Computed values

Crystal & Space group & System & Theory & Remark & Result & experimental value \\
\hline
Sn2PbTe3 & P6322 & - & HSE & doubtful: the cell and its end members may not have kept one structure & energy of mixing from PbTe and SnTe in the P63/mmc structure 3.992 meV/atom & - \\
AsGaO2S & P4mm & - & r2SCAN+rVV10 & - & electron effective mass 0.26 m_e & - \\
In3GaSe2S2 & R3m & - & PET-OMat-S+D3(BJ) (machine-learned potential) & - & volume 26.5 Å³/atom & - \\
V & Pm-3n, No. 223 & - & r²SCAN & - & volume 13.6 Å³/atom & V (Im-3m): volume = 13.83 Å³/atom (298 K, diffraction) \\
HfTaPt4 & Pmmm & - & GGA-PBEsol & - & density of states within about 0.2 eV of the Fermi level 0.310 states/eV per atom; shear modulus (Hill average) 80.68 GPa; Young's modulus (Hill average) 218.2 GPa; Poisson's ratio (Hill average) 0.352; longitudinal speed of sound in a polycrystal 4.281 km/s; transverse speed of sound in a polycrystal 2.046 km/s & - \\
NiAgAl2 & R3m, No. 160 & - & HSE & - & volume 14.8 Å³/atom & - \\
TiTaMoAl & F-43m & - & SOGGA & - & shear modulus (Hill average) 57.18 GPa; Young's modulus (Hill average) 155.6 GPa; elastic constant C11 227.9 GPa; elastic constant C12 165.3 GPa; elastic constant C44 85.52 GPa; Poisson's ratio (Hill average) 0.361 & - \\
Y2O3 & P6_3/mmc, No. 194 & - & r²SCAN & - & formation energy -3.77 eV/atom & Y2O3 (cubic, Ia-3): formation enthalpy = -3.949 eV/atom (298 K) \\
Nb2Ta2CN3 & P3m1 & on the lattice of Nb2Mo2CN3 & optB88-vdW & - & density of states within about 0.2 eV of the Fermi level 0.497 states/eV per atom & - \\
SrAg2PbGe & Imm2, No. 44 & - & GGA-PBEsol & - & density of states within about 0.2 eV of the Fermi level 0.304 states/eV per atom; shear modulus (Hill average) 26.13 GPa; Young's modulus (Hill average) 68.22 GPa; Poisson's ratio (Hill average) 0.305; longitudinal speed of sound in a polycrystal 3.372 km/s; transverse speed of sound in a polycrystal 1.785 km/s & - \\
CaIrAs & P-6m2, No. 187 & - & SevenNet-l3i5 (machine-learned potential) & - & formation energy -0.69 eV/atom & - \\
Ca2Pd2Sn & Immm, No. 71 & - & MACE-MPA-0 (machine-learned potential) & - & volume 23.4 Å³/atom & - \\
B3 AlP & - & - & HSE & doubtful: it includes the strain energy of another functional's geometry & formation energy -0.73 eV/atom & formation enthalpy = -160 kJ/mol (298 K, thermochemical tables) \\
Ti2Au2C & R-3m, No. 166 & - & MACE-MPA-0 (machine-learned potential) & - & bulk modulus 121 GPa & - \\
Fe3PbGe2 & P-6m2, No. 187 & on the lattice of Fe3Sn2Pb & GGA-PBEsol & - & magnetic moment 1.13 μB/atom & - \\
MgTiZn & P4/nmm & - & N12 & - & elastic constant C33 111.4 GPa; elastic constant C44 73.34 GPa; Poisson's ratio (Hill average) 0.232; longitudinal speed of sound in a polycrystal 5.541 km/s; transverse speed of sound in a polycrystal 3.272 km/s; elastic Debye temperature 418.1 K & - \\
Zr2CdN & Cmcm & - & r²SCAN & - & density 7.534 g/cm³; mean distance to the nearest neighbour 2.378 Å; lattice constant a 3.291 Å; lattice constant b 18.10 Å; lattice constant c 4.572 Å; mean distance from the Cd site to its 2 nearest neighbours 2.758 Å & - \\
Fr2MnI2Cl4 & I4/mmm, No. 139 & +1% biaxial strain in the (001) plane & r2SCAN+rVV10 & - & volume 33.5 Å³/atom & - \\
MgNiCuZn & F-43m, No. 216 & at 7.5 GPa & GGA-PBEsol & without LO-TO splitting & highest zone-center phonon 341 cm-1 & - \\
NaO2Cl & C2/c, No. 15 & +1% uniaxial strain along [001] & AK13 & - & mean electronic relative permittivity 2.224; long-wavelength refractive index (mean over directions) 1.491 & - \\
ordered Mg0.5Zn0.5Y2ScN & I4/mmm, No. 139 & - & GGA-PBEsol & - & volume 20.2 Å³/atom & - \\
CaRh3SiGe & P-6m2 & - & r²SCAN & - & Drude plasma energy (mean over directions) 5.138 eV; Drude plasma energy (in the basal plane) 3.018 eV; Drude plasma energy (along c) 7.809 eV; resistivity times mean free path, ρλ (mean over directions) 14.13 10⁻¹⁶ Ω m²; resistivity times mean free path, ρλ (in the basal plane) 32.43 10⁻¹⁶ Ω m²; resistivity times mean free path, ρλ (along c) 6.635 10⁻¹⁶ Ω m² & - \\
SrGe2Cl6 & C2/m, No. 12 & - & r2SCAN+rVV10 & - & formation energy -1.53 eV/atom & - \\
ZnIn2Te2Se2 & C2 & - & HSE & - & mean distance from In to its 4 nearest neighbours 2.707 Å & - \\